* TaNbN2 [P-6m2]: revTPSS formation energy -1.23 eV per atom
* stannite Cu2HgSnSe4 [I-42m]: PBEsol melting point 696.8 K; vs observed: melting point 710 °C (congruent)
* Al5PAs3Sb [R3m]: PBEsol lowest optical phonon at the zone centre (negative if imaginary) 43.10 cm⁻¹
* MgHfO3 [Cmce]: SevenNet-0 (machine-learned potential) volume 12.4 Å³ per atom
* HfVTi2O8 [Cmm2]: PBEsol volume 10.7 Å³ per atom
* MgMo4Al [C2/m], (001) in-plane biaxial strain of -2.4%: PBE+SOC density of states within about 0.2 eV of the Fermi level 0.792 states/eV per atom
* Ta2NbPS10 [Pmm2]: PBE density of states within about 0.4 eV of the Fermi level 0.431 states/eV per atom
* zinc selenide (ZnSe): PBEsol volume 22.3 Å³ per atom; vs observed: volume 22.55 Å³/atom (diffraction)
* BaCu2Se2 [I4/mmm]: HSE06 calculated smallest direct gap 1.114 eV; vs observed: BaCu2Se2 (Pnma): band gap 1.8 eV (powder, 295 K, diffuse reflectance)
* Ga3AlAsSb3 [R3m]: PBEsol elastic constant C44 29.07 GPa, Poisson's ratio (Hill average) 0.255, Vickers hardness (empirical estimate) 4.984 GPa, longitudinal speed of sound in a polycrystal 4.401 km/s, transverse speed of sound in a polycrystal 2.525 km/s, elastic Debye temperature 277.9 K
* rock-salt BaS [Fm-3m]: PET-OMat-S+D3(BJ) (machine-learned potential) (remark: without LO-TO splitting) highest zone-center phonon 147 cm⁻¹; vs observed: highest zone-centre phonon 150 cm⁻¹ (infrared reflection TO mode)
* Ag2Mg2CS [P4mm]: AM05 volume 17.6 Å³ per atom
* InGaAl2O6 [R3], uniaxially strained by +3% along [11-20]: revPBE calculated smallest direct gap 3.098 eV
* hcp Hf [P63/mmc]: LDA resistivity times mean free path, ρλ (in the basal plane) 15.05 10⁻¹⁶ Ω m², resistivity times mean free path, ρλ (along c) 11.26 10⁻¹⁶ Ω m²
* CoPdGeSi [Pmn2_1], with the lattice vectors of CoNiGeSi: PBEsol density of states within about 0.2 eV of the Fermi level 0.270 states/eV per atom
* MgNiPCl [I-4m2]: PBE volume 17.9 Å³ per atom
* C2Ge3Si7 [Cm]: PBEsol volume 17.4 Å³ per atom
* Li6LaYAs4 [P2/m]: PBE hole mass (harmonic mean over directions) 0.350 m_e
* Fe2Co3Ni3 [Pmmm], -1.2% uniaxial strain along [100]: MEAM (force field) energy relative to the unstrained cell 0.937 meV/atom, uniaxial stress, positive in tension -2.204 GPa
* rhombohedral aluminum carbide: PBE lattice constant a 3.356 Å, lattice constant c 25.13 Å, density 2.926 g/cm³, mean distance to the nearest neighbour 1.976 Å, shortest distance from C to its first shell of neighbours 1.930 Å, longest distance from C to its first shell of neighbours 2.181 Å; vs observed: a = 3.339, c = 24.996 Å (D71), density 2.95 g/cm³ (D71)
* Hf2Si3C5 [P3m1], +2% biaxial strain in the (11-20) plane: HSE06@PBE calculated band gap 1.83 eV
* InGa2Al2P5 [R3m], (11-20) in-plane biaxial strain of -1.5%: GFN1-xTB (tight binding) energy relative to the unstrained cell 4.511 meV/atom, mean in-plane stress, positive in tension -2.148 GPa
* In6AsSb5 [P-4m2]: PET-OMat-S (machine-learned potential) lowest optical phonon at the zone centre (negative if imaginary) 29.00 cm⁻¹
* Pt8Ge3Si5 [Cm]: PBEsol formation energy -0.64 eV per atom